Simulation summary

Within r²SCAN, γ-Ge3N4 (space group Fd-3m) is found to have a density of 6.542 g/cm³, a mean distance to the nearest neighbour of 1.923 Å, a lattice constant a of 8.224 Å and a shortest distance from Ge to another atom of 1.896 Å. Experimentally, it has a density of 6.57 g/cm³ (γ, spinel) and a = 8.213 Å (powder, X-ray diffraction).
Mg4LaAl3 (space group P4/mmm, tetragonal) was studied in r²SCAN, where its density equals 2.729 g/cm³, its mean distance to the nearest neighbour equals 2.817 Å, its lattice constant a equals 4.599 Å, its lattice constant c equals 9.122 Å and its mean distance from the Al site to its first shell of neighbours equals 2.751 Å.
BeS (space group P42/mnm) was studied in r²SCAN, where its density equals 2.253 g/cm³, its mean distance to the nearest neighbour equals 2.088 Å, its lattice constant a equals 5.913 Å, its lattice constant c equals 3.463 Å and its mean distance from the S site to its 4 nearest neighbours equals 2.112 Å. As measured, BeS (cubic, F-43m) has a density of 2.37 g/cm³ (theoretical density).
Ni2AgAu (space group P2/m, monoclinic) was studied in r²SCAN, where its density equals 12.33 g/cm³, its mean distance to the nearest neighbour equals 2.676 Å, its lattice constant a equals 4.608 Å, its lattice constant b equals 2.745 Å, its lattice constant c equals 4.808 Å and its β of the conventional cell equals 110.8 °.
InAl3P2Bi2 (space group Cmm2, orthorhombic) was studied in r²SCAN, where its density equals 5.184 g/cm³, its mean distance to the nearest neighbour equals 2.527 Å, its lattice constant a equals 8.418 Å, its lattice constant b equals 8.504 Å, its lattice constant c equals 6.047 Å and its mean distance from the Bi site to its 4 nearest neighbours equals 2.725 Å.
Within r²SCAN, Mg4STe3 (space group R3m, rhombohedral) is found to have a density of 3.453 g/cm³, a mean distance to the nearest neighbour of 2.661 Å, a lattice constant a of 4.423 Å, a lattice constant c of 43.60 Å and a mean distance from the Mg site to its 4 nearest neighbours of 2.719 Å.
Ta3Pt2 (space group Fmmm, orthorhombic) was studied in r²SCAN, where its density equals 18.28 g/cm³, its mean distance to the nearest neighbour equals 2.740 Å and its mean distance from Pt to its 9 nearest neighbours equals 2.808 Å.
Cs2HgPbSe4 (space group I-4, tetragonal) was studied in HSE06, where its density equals 5.386 g/cm³, its mean distance to the nearest neighbour equals 2.902 Å, its lattice constant a equals 8.144 Å, its lattice constant c equals 9.200 Å and its mean distance from the Pb site to its 4 nearest neighbours equals 2.637 Å.
Within r²SCAN, Cr7Ge (space group Pm-3) (-1% biaxial strain in the (001) plane) is found to have a density of 7.891 g/cm³, a mean distance to the nearest neighbour of 2.299 Å, a shortest distance from Cr to its first shell of neighbours of 2.214 Å, a longest distance from Cr to its first shell of neighbours of 2.780 Å and a strain normal to the (001) plane of 0.562 %.
YZrZn2 (space group Amm2, orthorhombic) was studied in r²SCAN, where its density equals 6.191 g/cm³, its mean distance to the nearest neighbour equals 2.778 Å, its lattice constant a equals 4.285 Å, its lattice constant b equals 3.515 Å, its lattice constant c equals 11.07 Å and its mean distance from the Zn site to its 9 nearest neighbours equals 2.897 Å.
Within r²SCAN, TiNi3Cu2 (space group P4/mmm, tetragonal) is found to have a density of 8.344 g/cm³, a mean distance to the nearest neighbour of 2.476 Å, a lattice constant a of 2.992 Å, a lattice constant c of 7.803 Å and a mean distance from the Cu site to its 12 nearest neighbours of 2.577 Å.
Sc2MoO6 (space group I-42m, tetragonal) was studied in HSE06, where its density equals 4.304 g/cm³, its mean distance to the nearest neighbour equals 1.920 Å, its lattice constant a equals 3.866 Å, its lattice constant c equals 14.55 Å and its mean distance from the Sc site to its 6 nearest neighbours equals 2.134 Å.
Al4PNSb2 (space group P-4m2, tetragonal) was studied in r²SCAN, where its density equals 3.925 g/cm³, its mean distance to the nearest neighbour equals 2.322 Å, its lattice constant a equals 3.922 Å, its lattice constant c equals 10.90 Å and its mean distance from the N site to its 4 nearest neighbours equals 2.090 Å.
Within r²SCAN, KLaSe2 (space group P-3m1, trigonal) is found to have a density of 4.224 g/cm³, a mean distance to the nearest neighbour of 3.130 Å, a lattice constant a of 4.383 Å, a lattice constant c of 7.938 Å and a mean distance from the K site to its 6 nearest neighbours of 3.416 Å.
Within r²SCAN, B2 NiMn (+3% uniaxial strain along [001]) is found to have a density of 7.571 g/cm³, a mean distance to the nearest neighbour of 2.531 Å, a shortest distance from Ni to its first shell of neighbours of 2.531 Å, a longest distance from Ni to its first shell of neighbours of 2.531 Å and a mean transverse strain of -1.540 %.
Within r²SCAN, HfZrAuCu (space group Cmm2, orthorhombic) is found to have a density of 11.99 g/cm³, a mean distance to the nearest neighbour of 2.810 Å and a mean distance from Zr to its 14 nearest neighbours of 3.130 Å.
Within r²SCAN, LaLu3Se4F4 (space group Imm2, orthorhombic) is found to have a density of 7.946 g/cm³, a mean distance to the nearest neighbour of 2.503 Å, a lattice constant a of 3.994 Å, a lattice constant b of 16.00 Å, a lattice constant c of 6.904 Å and a mean distance from the Se site to its 12 nearest neighbours of 3.052 Å.
Within PBEsol, Al3As2Bi (space group P3m1, trigonal) is found to have a density of 4.749 g/cm³, a mean distance to the nearest neighbour of 2.503 Å, a lattice constant a of 4.162 Å, a lattice constant c of 10.25 Å and a mean distance from the Bi site to its 4 nearest neighbours of 2.665 Å.
Within r²SCAN, Hf2ZrMoN4 (space group Pmmm, orthorhombic) is found to have a density of 10.97 g/cm³, a mean distance to the nearest neighbour of 2.225 Å, a lattice constant a of 3.180 Å, a lattice constant b of 4.523 Å, a lattice constant c of 6.318 Å and a mean distance from the Mo site to its 6 nearest neighbours of 2.255 Å.
HfScCu (space group P4/mmm, tetragonal) was studied in r²SCAN, where its density equals 8.400 g/cm³, its mean distance to the nearest neighbour equals 2.817 Å, its lattice constant a equals 3.165 Å, its lattice constant c equals 11.32 Å and its mean distance from the Sc site to its 13 nearest neighbours equals 3.081 Å.
Within HSE06, Na2SnTeO6 (space group R-3, rhombohedral) is found to have a density of 5.606 g/cm³, a mean distance to the nearest neighbour of 2.001 Å, a lattice constant a of 5.458 Å, a lattice constant c of 13.38 Å and a mean distance from the Sn site to its 6 nearest neighbours of 2.048 Å.
Within PBEsol, Au4Pd3 (space group I4/mmm, tetragonal) is found to have a density of 16.50 g/cm³, a mean distance to the nearest neighbour of 2.786 Å, a lattice constant a of 2.828 Å, a lattice constant c of 27.86 Å and a mean distance from the Pd site to its first shell of neighbours of 2.853 Å.
Within PBEsol, alpha-quartz silicon dioxide (space group P3221, trigonal) is found to have a density of 2.578 g/cm³, a mean distance to the nearest neighbour of 1.621 Å, a lattice constant a of 4.958 Å, a lattice constant c of 5.453 Å and a shortest distance from Si to another atom of 1.621 Å. Experiment gives it a density of 2.65 g/cm³ (β-quartz (low-temperature, trigonal), 298 K) and a = 4.9, c = 5.4 Å (quartz, single crystal).
Ba2MgZnGe2 (space group P-4m2, tetragonal) was studied in r²SCAN, where its density equals 5.137 g/cm³, its mean distance to the nearest neighbour equals 2.980 Å, its mean distance from Mg to its 4 nearest neighbours equals 2.772 Å and its mean distance from Zn to its 4 nearest neighbours equals 2.772 Å.